* B<sub>9</sub>C<sub>2</sub>N<sub>9</sub> in Cm: HSE06 hybrid DFT theoretical band-gap energy 2.7 eV
* antiperovskite Mg<sub>3</sub>SbN, (100) face: r2SCAN meta-GGA surface energy σ 1.0 J/m2
* NiCo in R-3m: r2SCAN meta-GGA largest site-resolved magnetic moment 1.95 Bohr magnetons, magnetization 1.41 T, abs((N_↑ − N_↓)/(N_↑ + N_↓)) at E<sub>F</sub> 77 %, magnetic energy difference ΔE = E<sub>other</sub> − E<sub>FM</sub> (lowest-energy other order) 23 meV per magnetic atom [experiment: NiCo (alloy, Fm-3m): saturation moment per atom = 1.235 μB (magnetic induction); NiCo (Fm-3m): ordered moment = 1.8 μB (for Co, neutron diffraction)]
* Ga<sub>16</sub>InOs<sub>6</sub>Sc<sub>6</sub> in Fm-3m: r2SCAN meta-GGA incompressibility 127 GPa